Computed values

1. K2TlAlTe4 in I-42m, tetragonal: DFT (PBEsol) volume 33 Å³/atom
2. SrPdAs in P63/mmc: DFT (r2SCAN) volume 24 Å³/atom
3. ScMo2Zn5C2 in R-3m, rhombohedral: r2SCAN+rVV10, from the Fermi surface mean plasma frequency 5.20 eV
4. Ruddlesden–Popper Ba3Sn2O7: hybrid DFT (HSE06) calculated least direct gap 3.95 eV, calculated band gap with spin-orbit coupling 3.61 eV, density 6.86 g/cm³, energy above competing phases -1 meV/atom
5. LiNb3O8 in P2_1/c, monoclinic: hybrid DFT (HSE06) calculated least direct gap 4.80 eV, density 5.00 g/cm³, energy above competing phases -3 meV/atom; vs experiment: band gap 3.89 eV (powder, optical absorption edge)
6. Sr2Y2Cu5Si in R3m, rhombohedral: DFT (r2SCAN) net moment 0.0 μB/atom
7. Rb2Na2BeP2 in R-3m, rhombohedral: DFT (r2SCAN) volume 30 Å³/atom
8. Ba2ZrSe4 in I4/mmm: r2SCAN, of the electrons alone, at long wavelengths birefringence 0.223, refractive index 2.766